First-principles data

With r²SCAN, we obtain for polar orthorhombic ZrO2 a density ρ of 5.99 g/cc, an E_compound − E_competing phases of 17 meV/atom and an E_coh per atom of 7.52 eV atom⁻¹. Experimentally, ZrO2 (baddeleyite, P21/c) has a density of 5.85 g/cm³. Experimentally, ZrO2 (phase not stated) has a cohesive energy of 7.573 eV per atom (heats of formation).
Calculations on K7Ca8Bi8MgCl48 (P1) with PBEsol (remark: the magnetic order is undecided) yield a net magnetic moment μ of 0.01 Bohr magnetons per atom.
With an estimate of Ce³⁺'s light (PBEsol ΔSCF and a learned potential's force constants, scaled to measurement), we obtain for β-Sr2SiO4 (P21/c) an estimated Ce³⁺ 5d–4f photoluminescence (PL) energy of 2.96 eV.
Calculations on B31 RhSi with r²SCAN yield an atomic volume of 13.7 Å³ per atom. When RhSi (P21/c) is measured, the volume is 13.04 Å³/atom (diffraction).
With PBEsol, we obtain for PtLaGe (I41md) a shear modulus μ of 32 GPa and an E of 87 GPa.
With DD-r²SCANH, we obtain for breyite (CaSiO3) (P-1) a theoretical band gap Eg of 8.67 eV.
Calculations on Th3Cs2Te6 (C2/m) with r²SCAN+rVV10 yield a compression modulus of 26 GPa.
With HSE06, we obtain for Mg3MoN4 (Pmn21) a theoretical direct gap Eg^dir of 4.33 eV.
With r²SCAN+rVV10, we obtain for WZnSrBaO6 (F-43m) an interband spacing to the next-higher band at the electron band edge of 1.03 eV, a smallest separation ΔE_min to the next band for near-edge hole states of 0.00 eV, a smallest principal effective mass of holes of 0.86 m0, a maximum eigenvalue of the hole effective-mass tensor of 0.86 m0, a splitting between the spin-up and spin-down valence band maxima of 0.00 eV and a separation ΔE between the top valence band and the next lower band at the hole band edge of 0.00 eV.
Calculations on the C11b Ni2Ta(112) surface (non-spin-polarized) with r²SCAN yield a surface energy per unit area of 2.65 J/m².
Calculations on Ba2NiRh (R3m) with r²SCAN+rVV10 (remark: the magnetic order is undecided) yield a net magnetic moment μ of 0.16 Bohr magnetons per atom.
With r²SCAN, we obtain for the Zr3N(11-23) surface (R-3c) (remark: on (11−23), next to Zr) an adsorption energy ΔE_ads of H2O dissociated into neighboring fragments, calculated with r2SCAN of -3.42 eV.